* Ge2SSe in Pmn21: GW (G0W0 from PBE) calculated band gap 1.1 eV; vs expt.: Ge2SSe (alloy, Pnma): band gap = 1.38 eV (polarised absorption and photoreflectance)
* tetragonal niobium dioxide in I4₁/amd, no. 141: vdW-DF2 calculated band gap 0.0 eV; vs expt.: NbO2 (I41/a): band gap = 0.88 eV
* monoclinic ordered Cd₀.₅Zn₀.₅S in Cm, no. 8: HSE06@PBE calculated band gap 2.5 eV
* monoclinic ReW₃S₄Te₄ in Pm, no. 6: r2SCAN+D3(BJ) calculated band gap 0.0 eV